Computed values

| formula | space group | method | result | expt. |
|---|---|---|---|---|
| Hg4TeSe2S | I-42m, No. 121 | r2SCAN | magnetic moment 0.00 μB per atom | - |
| KTeF5 | Pbcm, No. 57 | r2SCAN+rVV10 | volume 16.4 Å³ per atom | volume = 17.39 Å³/atom (diffraction) |